Simulation summary

With DFT-r2SCAN, we obtain for NaAg3O4 in Pm-3n a formation energy of -0.53 eV atom⁻¹. Calculations on WRu2Zn in Fm-3m with DFT-PBEsol yield a density of 13.52 g/cm^3, an E_compound − E_competing phases of -28 meV per atom and a density of states at the Fermi energy of 0.15 per eV per atom. With r2SCAN+rVV10, we obtain for NaPbLaRh6B7N7Te12 in P3 a formation energy of -0.87 eV atom⁻¹. Calculations on ZnAl2O4 spinel with r2SCAN+rVV10 yield a rigidity modulus of 110 GPa and a modulus of elasticity of 282 GPa. In the lab, it shows a shear modulus of 95.1 GPa (gahnite, Voigt-Reuss-Hill average, Brillouin scattering) and a Young's modulus of 282 GPa (polycrystal). With DFT-r2SCAN, we obtain for CaHg2O2 in C2/m a total magnetic moment per atom of 0.00 Bohr magnetons per atom. With DFT-r2SCAN, we obtain for CaFe2Pt in Cmcm (elements: metals) a formation energy E_f of the most favorable swap defect between two different elements of 1.16 eV. With DFT-r2SCAN, we obtain for Nb3Se4 in P63/m a formation energy of -1.03 eV atom⁻¹. Calculations on the (132) facet of Co2Ni8OsPt9 in I4/m (slab: large) with DFT-r2SCAN yield a ΔE_N* (r2SCAN) of -0.89 eV, a ΔE_O* (r2SCAN) of -0.22 eV and a difference in adsorption energies (N minus O) at the r²SCAN level of -0.67 eV. With DFT-HSE06, we obtain for HfSeS in P-3m1 a calculated Eg^dir of 1.85 eV and a calculated band gap with SOC of 0.87 eV. With r2SCAN+rVV10, we obtain for TiWTe4 in Pmn21 a formation energy of -0.35 eV atom⁻¹. With DFT-r2SCAN, we obtain for RbHf2SbS6 in C2/m a density of 4.19 g/cm^3, an E_compound − E_competing phases of -26 meV per atom and a cohesive energy (E_coh) of 4.83 eV atom⁻¹. With DFT-r2SCAN, we obtain for Sc2Ge2O7 in C2/c a rigidity modulus of 60 GPa and a modulus of elasticity of 157 GPa. Calculations on double perovskite Ca2AlTaO6 with DFT-r2SCAN yield a total magnetic moment per atom of 0.00 Bohr magnetons per atom. Calculations on Ir8Zn4GaSi3 in I4/mmm with DFT-r2SCAN yield a rigidity modulus of 96 GPa and a modulus of elasticity of 258 GPa. With DFT-r2SCAN, we obtain for CuTe in P-3m1 a density of 6.58 g/cm^3, an E_compound − E_competing phases of 30 meV per atom, a cohesive energy (E_coh) of 3.14 eV atom⁻¹ and a density of states at the Fermi energy of 0.52 per eV per atom. In experiments on CuTe (Pmmn), the cohesive energy is 578 kJ/mol (heats of formation). In experiments on CuTe (vulcanite, Pmmn), the density is 7.1 g/cm³ (calculated from X-ray cell). With DFT-r2SCAN, we obtain for KNi8Be4P3 in P4/mmm an atomic volume of 12.2 Å3/atom. With DFT-r2SCAN, we obtain for Nb2Pb2C in P-3m1 a formation energy of -0.25 eV atom⁻¹. Calculations on Mg35Mn4GeO40 in Cm with r2SCAN+U yield an E_compound − E_competing phases of 44 meV per atom. Calculations on B2 TiRe with DFT-PBEsol yield a formation energy of -0.39 eV atom⁻¹. Calculations on Ga8Al7PbAs16 in Fmm2 with DFT-r2SCAN yield a B0 of 70 GPa. Calculations on the (110) surface of AgBO2 in I-42d with HSE06, as a correction to r2SCAN+rVV10 yield a HSE06-calculated ionization energy (IE) of 6.75 eV and a HSE06 electron affinity of the most stable surface of 3.81 eV. With r2SCAN+rVV10, against HSE06's band edges, we obtain for interstitial H in MgSn5Si4Te12 in P312 a formation energy of H_i⁺ at the VBM of 1.78 eV. With a learned potential, on slabs that it relaxed and DFT didn't, we obtain for KLiZnGeP4 in I-4 (face: (0 0 1)) an area-weighted surface energy of the Wulff shape (MLIP-relaxed slabs, no DFT relaxation) of 0.60 J/m2, a surface area share of the dominant form in the equilibrium morphology (slabs relaxed by ML potential, not DFT) of 29 %, a Wulff shape flatness (MLIP-relaxed slabs, no DFT relaxation) of 1.66, an elongation of the equilibrium crystal shape from slabs relaxed with a machine-learned potential rather than DFT of 1, a sphericity of the equilibrium crystal shape from slabs relaxed with a machine-learning potential rather than DFT of 0.92 and an area fraction of {001} facets in the Wulff shape (MLIP-relaxed slabs, no DFT relaxation) of 29 %. With r2SCAN+U, we obtain for Bi2Mg8O11 in P-1 a density of 5.58 g/cm^3 and an E_compound − E_competing phases of 37 meV per atom.